Simulation summary

compound & symmetry & system & theory & remark & computed band gap [eV] & measured \\
\hline
Ba₂PdS & R-3m, No. 166 & - & DFT-PBEsol & - & 0.7 & - \\
PtCo₄Pd & P3m1, No. 156 & - & SCAN+rVV10 & - & 0.0 & - \\
BeHg₂Se₂Te & P3m1, No. 156 & - & SCAN0 & - & 1.4 & - \\
Cd₃SSe₂ & P3m1, No. 156 & +3.6% uniaxial strain along [0001] & PBE0@PBE & - & 2.0 & - \\
InGa₃As₃Sb & P3m1, No. 156 & - & DFT-r2SCAN & - & 0.0 & - \\
U₂Ir₂Sn & P4/mbm, No. 127 & - & DFT-HSE06 & - & 0.0 & - \\
ZrIr3Ge2Si2 & Pm & - & DFT-r2SCAN & - & 0.0 & - \\
K₃BSb₂ & C2/c, No. 15 & - & DFT-r2SCAN & - & 1.3 & - \\
magnesium metagermanate & P4mm, No. 99 & - & r2SCAN+D3(BJ) & - & 2.2 & MgGeO3 (Pbca): optical gap = 5.68 eV (polycrystal, 295 K, diffuse reflectance) \\
KAlO2 & P63/mmc & - & DFT-HSE06 & - & 6.3 & - \\
Cd₃ZnS₂Te₂ & Pmm2, No. 25 & - & DFT-HSE06 & - & 1.5 & - \\
CoPt₂AgAl₄ & Pmmm, No. 47 & - & DFT-HSE06 & doubtful: it relaxed to a cell whose proportions differ from the given one's by over 8% & 0.0 & - \\
BaWPO₆ & P312, No. 149 & - & vdW-DF-cx & - & 0.0 & - \\
IrAl₈ & I4/mmm, No. 139 & - & HISS & - & 0.0 & - \\
C2HgN2O2 & Cmce & - & GW (G₀W₀@HSE06) & - & 6.5 & optical gap = 4.4 eV (optical measurement) \\
C₁₂H₈Br₂CuN₄ & P-1, No. 2 & - & rVV10 & - & 0.7 & - \\
Ga₈C₄S₂TeSe & Imm2, No. 44 & on the lattice of Sc8C4S2TeSe & HISS & - & 0.0 & - \\
Y₃PdZn₂ & P4/mmm, No. 123 & +2.4% uniaxial strain along [001], other dimensions held & DFT (LDA) & - & 0.0 & - \\
CB₄Cl₆O & R3m, No. 160 & at 0.5 GPa & HSE06+D3 & - & 5.4 & - \\
Ga₂Al₄N₃As₃ & P3m1, No. 156 & -1.6% uniaxial strain along [1-100] & DFT-PBEsol & - & 0.0 & - \\
NbPt & Pnma & on the lattice of NbCo & vdW-DF-cx & - & 0.0 & unstrained NbPt (phase not stated): band gap = 0 eV (a metal, no gap) \\
C₁₀H₈Cl₂AuI₂N₂ & P-1, No. 2 & - & DFT-PBEsol & doubtful: a missing or small moment may come from starting with too little spin, or none & 0.0 & - \\
NiTa₂Cl₁₂ & P-1, No. 2 & - & DFT-HSE06 & - & 3.5 & - \\
W₃Si₅C₈ & P3m1, No. 156 & - & sX-LDA & - & 0.0 & - \\
zinc titanium nitride & P3m1, No. 156 & - & DD-r2SCANH & - & 2.0 & - \\
TiSn3S7Se & R3m & -2% uniaxial strain along [0001] & PBEsol+DMFT & - & 0.7 & - \\
GdAG & Ia-3d, No. 230 & - & HSE12s & - & 6.1 & optical gap = 5.87 eV (garnet, UV/vis absorption) \\
MoIr₃ & Cmcm, No. 63 & - & DFT-HSE06 & - & 0.0 & - \\
TaMnCu₆ & P4/mmm, No. 123 & - & DFT-HSE06 & - & 0.0 & - \\
NaLiCrO4 & I-4 & - & GW (G₀W₀@HSE06) & - & 6.7 & - \\
SnReS₄ & P3m1, No. 156 & - & DFT-HSE06 & - & 0.0 & - \\
HfZrCo₂Pt₂Zn₂ & P-4m2, No. 115 & on the lattice of HfZrCo2Ni2Zn2 & TM & - & 0.0 & - \\